Task: estimate the DFT-LDA result for the (010) surface of FeB-type TiSi (space group Pnma) (5.4 Å film).
Answer: vacuum work function 4.33 eV

Task: estimate the DFT (PBEsol) result for a (110)-oriented film of titanium oxide (TiO2) (roughly 8 Å in thickness, outermost O sites occupied by Se).
Answer: vacuum work function 4.42 eV

Q: What does DFT-LDA give for the Si2CGe(11-20) surface (space group P3m1) (8.6 Å slab)?
A: The vacuum work function is 4.55 eV.

Q: What does PBE+D2 give for the (100) surface of YB4 (space group P4/mbm) (14.0 Å film)?
A: The vacuum work function is 3.76 eV.
Experiment gives YB4 (phase not stated) a work function of 3.2 eV (1530 to 1890 K, Richardson value, powder cathode on Ta after conditioning, thermionic emission).

Task: estimate the DFT (r2SCAN) result for the (10-11) facet of RhCo intermetallic (space group R-3m) (4.5 Å slab) (remark: doubtful).
Answer: vacuum work function 4.81 eV

Task: estimate the DFT (r2SCAN) result for a sheet of TaMo3Se8.
Answer: vacuum work function 5.47 eV

Q: What does DFT (PBEsol) give for the SiC(11-20) surface (space group P3m1) (6.2 Å slab) (remark: doubtful)?
A: The vacuum work function is 4.82 eV.
Experiment gives SiC (phase not stated) a work function of 3.5 eV (apparent (Richardson) work function, thermionic emission).

Q: What does DFT (PBE) give for the (100) surface of W3Ge2Si4 (space group Fmm2) (6.9 Å film)?
A: The vacuum work function is 4.37 eV.

Task: estimate the PBEsol+D3(BJ) result for the (11-20) facet of cadmium tin phosphide (CdSnP2) (space group R3m) (6.3 Å slab).
Answer: vacuum work function 5.16 eV

Q: What does DFT (r2SCAN) give for a 2D form of tin copper oxide (SnCuO2) (space group P4mm) (thickness of 3 layers) (remark: doubtful)?
A: The vacuum work function is 5.35 eV.

Task: estimate the DFT (r2SCAN) result for the (010) facet of hafnium tungsten oxide (HfWO4) (space group Cmmm) (3.5 Å slab).
Answer: vacuum work function 4.79 eV

Q: What does DFT-LDA give for a (0001) film of La (about 12 Å thick, with Y for the outermost La)?
A: The vacuum work function is 3.54 eV.

Task: estimate the DFT-LDA result for a 2D form of silver cadmium antimonide (AgCdSb3) (space group I4mm) (thickness of 3 layers) (remark: doubtful).
Answer: vacuum work function 4.84 eV

Q: What does DFT (PBEsol) give for the (001) facet of cobalt chromium silicide (CoCrSi2) (space group P2_1) (4.5 Å slab)?
A: The vacuum work function is 4.14 eV.

Task: estimate the DFT-LDA result for a 2D form of nickel selenide (NiSe) (space group P4/nmm) (thickness of 2 layers).
Answer: vacuum work function 4.82 eV

Q: What does DFT (PBEsol) give for the (100) surface of TiW4 (space group C2/m) (12.8 Å film)?
A: The vacuum work function is 4.50 eV.

Task: estimate the optB88-vdW result for the α-Fe(001) surface (7.0 Å slab).
Answer: vacuum work function 4.23 eV
When it is measured, the work function is 4.67 eV ((001) face).

Task: estimate the DFT-LDA result for a 2D form of MoNbS3Se (space group Cm) (1-layer) (remark: doubtful).
Answer: vacuum work function 6.17 eV

Task: estimate the r²SCAN+rVV10 result for a sheet of 1T-CrTe2 (space group P-3m1) (4 layers).
Answer: vacuum work function 5.57 eV

Q: What does DFT (PBE) give for the (110) facet of Ru3Ni intermetallic (space group Cmc2_1) (4.5 Å slab)?
A: The vacuum work function is 4.82 eV.

Task: estimate the revPBE result for the 4H-Ag(0001) surface (space group P6_3/mmc) (7.0 Å slab).
Answer: vacuum work function 4.36 eV
Experiment gives Ag (phase not stated) a work function of 4.3 eV (average of many determinations).

Task: estimate the DFT (PBE) result for the (100) facet of TaMo intermetallic (space group Cmmm) (11.2 Å slab).
Answer: vacuum work function 3.85 eV

Q: What does DFT (r2SCAN) give for the (100) facet of hafnium zirconium nitride (HfZrN2) (space group Pmmn) (6.3 Å slab)?
A: The vacuum work function is 3.97 eV.

Task: estimate the r²SCAN+SOC result for the (100) facet of tin germanide (SnGe) (space group Fmmm) (5.5 Å slab).
Answer: vacuum work function 4.13 eV

Task: estimate the DFT-LDA result for the (11-20) facet of zirconium tungsten carbide (ZrWC) (space group P3m1) (7.8 Å slab).
Answer: vacuum work function 3.62 eV

Q: What does DFT-LDA give for the (110) surface of VPtSi (space group F-43m) (10.2 Å film)?
A: The vacuum work function is 4.88 eV.

Q: What does DFT (r2SCAN) give for the (100) facet of cobalt nickel silicide (Co2NiSi6) (space group I4/mmm) (7.5 Å slab)?
A: The vacuum work function is 5.12 eV.

Q: What does WC give for the (010) facet of NbWMo2 intermetallic (space group Cmm2) (9.1 Å slab)?
A: The vacuum work function is 4.33 eV.

Task: estimate the DFT-LDA result for the anti-CdI2-type Ti2O(10-10) surface (5.2 Å slab).
Answer: vacuum work function 3.38 eV

Q: What does DFT-LDA give for the AlBNP(010) surface (space group Cm) (4.6 Å slab)?
A: The vacuum work function is 4.44 eV.

Q: What does DFT (PBE) give for the (110) facet of Ru2IrAg intermetallic (space group Pmmm) (4.5 Å slab)?
A: The vacuum work function is 4.96 eV.

Task: estimate the DFT (PBEsol) result for the (11-20) surface of WC-type MoN (space group P-6m2) (7.1 Å film).
Answer: vacuum work function 4.39 eV
Experimentally, MoN (phase not stated) has a work function of 5.33 eV (capacitor top electrode material).